MgZnO2 [R-3m] | PBE+D3(BJ) | theoretical minimum direct band gap: 2.945 eV; vs experiment: MgZnO2 (alloy, P63mc): band gap 4.5 eV (film)
GaAl2Sb2As [I-4m2] | BLYP+D3 | electron band mass: 0.03 m_e